{"compound": "tritin tetroxide (Sn3O4)", "space_group": "P21/c", "system": "Pb_Sn defect (3-fold site), 1 in 12", "measured": "Sn3O4 (P21/c): band gap 2.46 eV (powder, nanostructure, UV-vis diffuse reflectance)", "method": "HSE12", "theoretical widest band gap in the vicinity of the Fermi level [eV]": 2.824, "theoretical occupied-unoccupied gap [eV]": 2.824}
{"compound": "Ag2BGaS4 (100)", "space_group": "I-4", "system": "13.7 Å film", "method": "DFT-PBEsol", "surface energy per unit area [J m⁻²]": 0.72}
{"compound": "In2Mg (001)", "space_group": "C2/c", "system": "13.7 Å film", "method": "r²SCAN+D3(BJ)", "WF [eV]": 3.96}
{"compound": "mercuric bromide (HgBr2)", "space_group": "P-3m1", "system": "freestanding sheet, 1 layer", "method": "mBEEF", "ionization energy [eV]": 7.54}
{"compound": "AlGa3Zr3", "space_group": "C2/m", "method": "DFT-r2SCAN", "volume [Å^3/atom]": 18.6}
{"compound": "Ca5GaGe2", "space_group": "I4/mcm", "system": "In_Ga defect, 1 in 4", "method": "PET-MAD-S 1.6 (machine-learned potential)", "substitution energy [eV]": -0.35}
{"compound": "AgIr4Rh2", "space_group": "Amm2", "method": "DFT-r2SCAN", "E_f [eV atom⁻¹]": 0.18}
{"compound": "barium metatantalate (BaTa2O6)", "space_group": "P-31m", "system": "(11-20) surface plane, 8.0 Å film", "measured": "bulk BaTa2O6 (tetragonal, P4/mbm): band gap 3.8 eV", "method": "DFT-PBEsol", "theoretical direct band gap [eV]": 4.002}
{"compound": "CSc3", "space_group": "R-3m", "method": "r²SCAN+rVV10", "average DOS within approximately ±0.2 eV of the Fermi level [states/eV per atom]": 1.258, "average electron speed at the Fermi level [10⁵ m/s]": 1.653}
{"compound": "AlCuGe", "space_group": "F-43m", "method": "DFT-HSE06", "remark": "doubtful: it includes the strain energy of another functional's geometry", "E_f [eV atom⁻¹]": -0.05}
{"compound": "Sc3Se2Te2 (110)", "space_group": "C2/m", "system": "3.7 Å film", "method": "DFT-r2SCAN", "average DOS within approximately ±0.2 eV of the Fermi level [states/eV per atom]": 0.811}
{"compound": "TaW3S7Te", "space_group": "P1", "method": "HSE06+D3(BJ)", "remark": "doubtful", "average DOS within approximately ±0.4 eV of the Fermi level [states/eV per atom]": 0.195}
{"compound": "Co2Fe3", "space_group": "P4/mmm", "method": "DFT-r2SCAN", "net spin moment [μB/atom]": 2.42}
{"compound": "In3Sb2", "space_group": "P-3m1", "system": "(10-10) surface, 12.7 Å film", "method": "DFT (LDA)", "remark": "doubtful: it includes the strain energy of another functional's geometry", "surface energy per unit area [J m⁻²]": 0.61}
{"compound": "Al3AsInP3", "space_group": "Pmm2", "system": "Ge_P defect (site 3 of 3), 1 in 12", "method": "DFT-HSE06", "remark": "doubtful: it includes the strain energy of another functional's geometry", "substitution energy [eV]": 2.68}
{"compound": "AuSe3SrY", "space_group": "P21/m", "method": "DFT-PBEsol", "bulk elastic modulus [GPa]": 49}